DFT results

With PBE, we obtain for γ-TiFeH₂ [Cmmm, #65] (no spin) a volume per atom of 7.5 Å³/atom. In the lab, TiFeH2 (P2/m) shows a volume of 7.78 Å³/atom (diffraction).